DFT results

When delta-H3AlO3 is calculated with DFT-PBE, the volume is 6.9 Å^3/atom. Experiment gives H3AlO3 (P21/c) a volume of 7.64 Å³/atom (diffraction). When filled skutterudite LaRu4Sb12 is calculated with PET-OMAD-S (machine-learned potential), the volume is 23.4 Å^3/atom. When Sn3Ge3Si2 (#25) is calculated with PET-OMat-S (machine-learned potential), the volume is 27.4 Å^3/atom. When lead(IV) bromide (#215) is calculated with r2SCAN+D3(BJ), the volume is 36.1 Å^3/atom.